Computed values

When rhombohedral CuAg$_3$Se$_2$ (space group R32, #155) is calculated with HSE03, the calculated energy gap is 0.30 eV.

When SnPbSSe (space group Pmmn) is calculated with DFT (PBEsol), the calculated energy gap is 0.00 eV.

When tetragonal SrNa$_4$Te$_2$F$_2$ (space group P4/mmm, #123) is calculated with DFT-LDA, the calculated energy gap is 0.48 eV.

We ran rev-vdW-DF2 on SnSiC2 (space group R3m) and found that its calculated energy gap is 0.00 eV.

When tetragonal ReRb$_2$CsO$_4$ (space group I-4, #82) is calculated with HSE06 hybrid DFT, the calculated energy gap is 3.21 eV.

We ran r2SCAN+D3(BJ) on C12H8N2S4 (space group P-1) and found that its calculated energy gap is 1.17 eV.

We ran DFT (PBEsol) on Ti4CoAu8Al3 (space group P4/mmm) (at 8 GPa) and found that its calculated energy gap is 0.00 eV.

When orthorhombic TlSnAgS$_3$ (space group Cmcm, #63) (+0.8% biaxial strain in the (001) plane) is calculated with HSE06 hybrid DFT, the calculated energy gap is 0.98 eV.

When cubic PbLiBr$_3$ (space group Pm-3m, #221) is calculated with GW (G0W0@r2SCAN), the calculated energy gap is 2.83 eV.

When trigonal ordered Mg$_{0.5}$Cd$_{0.5}$S (space group P3m1, #156) (+2% biaxial strain in the (10-10) plane, other dimensions held) is calculated with B3PW91, the calculated energy gap is 3.18 eV.

We ran r2SCAN meta-GGA on cubic BiKN$_2$ (space group Fd-3m, #227) (on the lattice of KTaN2) and found that its calculated energy gap is 0.00 eV.

We ran HSE06 hybrid DFT on orthorhombic ordered Cd$_{0.2}$Zn$_{0.8}$S$_{0.4}$Se$_{0.6}$ (space group Imm2, #44) (-3% biaxial strain in the (100) plane, other dimensions held) and found that its calculated energy gap is 2.49 eV.

We ran HSE06 hybrid DFT on monoclinic Na$_5$HF$_4$ (space group C2/m, #12) and found that its calculated energy gap is 5.78 eV.

We ran HSE06 hybrid DFT on MgZrAu (space group P4/nmm) and found that its calculated energy gap is 0.00 eV.

We ran MS-B86bl on hexagonal VTiAs (space group P-62m, #189) (on the lattice of TiCrAs) and found that its calculated energy gap is 0.00 eV.

We ran HSE06 hybrid DFT on monoclinic Sn$_2$AuNi$_3$Sb (space group Cm, #8) and found that its calculated energy gap is 0.00 eV.

Experimentally, N2 (Pa-3) has an optical gap of 8.5 eV (film, 6 K, VUV absorption). We ran RS-DDH on N (space group R-3c) (at 0.5 GPa) (remark: doubtful: the pseudopotential, basis or grid may have caused an error) and found that its calculated energy gap is 13.38 eV.

We ran HSE06 hybrid DFT on SiGe7 (space group P-4m2) (at 1.5 GPa) and found that its calculated energy gap is 0.83 eV.

When trigonal CGe$_{14}$Si (space group P3m1, #156) is calculated with DFT (PBEsol), the calculated energy gap is 0.00 eV.

When unstrained CdS (P63mc) is measured, the band gap is 2.5 eV. When wurtzite cadmium sulphide (space group P6$_3$mc, #186) (+1% uniaxial strain along [1-100], other dimensions held) is calculated with HSE06 hybrid DFT, the calculated energy gap is 2.16 eV.

We ran HSE06 hybrid DFT on tetragonal Al$_2$CuCoAg$_2$Ti$_2$ (space group P-4m2, #115) (on the lattice of Ti2Rh2CoCuAl2) and found that its calculated energy gap is 0.00 eV.

We ran TASK on RbLi3S2 (space group C2/m) (+2.25% biaxial strain in the (100) plane, other dimensions held) and found that its calculated energy gap is 5.48 eV.

We ran PBEsol+SOC on AlB2-type Ga$_2$Ba and found that its calculated energy gap is 0.00 eV.

In the lab, CaTa2O6 (phase not stated) shows a band gap of 4.0 eV. When monoclinic CaTa$_2$O$_6$ (calcium metatantalate) (space group C2/m, #12) is calculated with DD-r2SCANH, the calculated energy gap is 6.94 eV.